First-principles data

crystal, symmetry, case, method, remark, result, observed
ScNb3Co8, "R3m, #160", on the lattice of ScZr3Co8, DFT (PBEsol), -, density of states within about 0.4 eV of the Fermi level 1.492 states/eV per atom; spin polarisation near the Fermi level -11.79 %; largest spin moment on one atom 0.523 μB, -
Au3Ag4In2, "C2/m, #12", -, r2SCAN meta-GGA, without LO-TO splitting, top optical phonon 137 cm⁻¹, -
IrPt5Cu4, "P4/mmm, #123", -, DFT (PBEsol), -, elastic constant C33 272.6 GPa; elastic constant C44 106.5 GPa; Poisson's ratio (Hill average) 0.348; longitudinal speed of sound in a polycrystal 4.493 km/s; transverse speed of sound in a polycrystal 2.169 km/s; elastic Debye temperature 304.6 K, -
Pb4CdSe3Te2, R-3m, -, DFT-LDA, -, mean electron mass 0.16 electron masses, -
NaBe4Bi3, "R-3m, #166", -, SevenNet-l3i5 (machine-learned potential), doubtful: it relaxed to a cell whose proportions differ from the given one's by over 8%, bulk modulus 41 GPa, -
Nb4Mo3Ir2, "P-3m1, #164", -, PET-OMat-S (machine-learned potential), -, energy of formation -0.19 eV per atom, -
Sc3VO6, R3, -, SCAN, doubtful: it includes the strain energy of another functional's geometry, energy of formation -3.56 eV per atom, -
L12 Ni3Sn, "Pm-3m, #221", "+2.4% uniaxial strain along [001], other dimensions held", MS-B86bl, -, calculated band gap 0.00 eV, "unstrained Ni3Sn (P63/mmc): band gap = 0 eV (metallic, no gap)"
MgCN2, "R-3m, #166", -1% biaxial strain in the (11-20) plane, MACE-MPA-0 (machine-learned potential), -, volume 11.4 Å³ per atom, -
Pb3Nb2TiO9, "P-3m1, #164", -, r2SCAN meta-GGA, -, density 8.516 g/cm³; mean distance to the nearest neighbour 2.157 Å; lattice constant a 5.677 Å; lattice constant c 6.981 Å; mean distance from the Pb site to its 12 nearest neighbours 2.843 Å, -
C6H8Cl6Cu2N4, P-1, -2.4% biaxial strain in the (001) plane, HSE06+D3(BJ), not the ground state, net moment 0.08 μB per atom, -
Ga2TeS, P-3m1, -, B1WC, -, calculated band gap 0.81 eV, -